| Formula | Space group | measured | Method | Remark | Calculated bandgap [eV] |
|---|---|---|---|---|---|
| Tl5PaTe4 | C2/m, monoclinic | - | r2SCAN+rVV10 | - | 0.0 |
| AcCdPO | P4/nmm, tetragonal | - | r²SCAN | - | 1.6 |
| CeNiB4 | I4/mmm, tetragonal | - | r²SCAN | - | 0.0 |
| Zr2VNi | P4/mmm, tetragonal | - | r²SCAN | - | 0.0 |
| Rb3Tm(BO3)2 | P-3m1, trigonal | - | r²SCAN | 4f levels left out | 3.3 |
| Rb2PaPu2S6 | C2/m, monoclinic | - | HSE06 | - | 2.0 |
| Cu3P4S3Br3 | Pnma, orthorhombic | - | HSE06 | - | 2.7 |
| NaBi3O4Cl2 | Amm2 | NaBi3O4Cl2 (alloy, I4/mmm): band gap 3.04 eV (UV-vis diffuse reflectance) | HSE06 | - | 3.5 |
| VCrRu | P3m1, trigonal | - | r²SCAN | - | 0.0 |
| tungsten trioxide (WO3) | Im-3, cubic | WO3 (P21/c): band gap 2.8 eV (n-type) | GW (G₀W₀@r2SCAN) | - | 1.9 |
| C19H11NO3 | P-1, triclinic | - | HSE06 | - | 2.8 |
| CsNpF8 | P4/nmm, tetragonal | - | HSE06 | - | 3.4 |